How well do first-principles methods describe Ba3SmInS6 (R-3c)?

Lattice constant a: calculated: DFT-PBEsol 11.95 Å | lab: 12.063 Å (K4CdCl6 type)
Volume: calculated: r2SCAN+rVV10 26.8 Å³/atom | lab: 26.45 Å³/atom (153 K, diffraction)
Lattice constant c: calculated: DFT-PBEsol 13.89 Å | lab: 13.853 Å (K4CdCl6 type)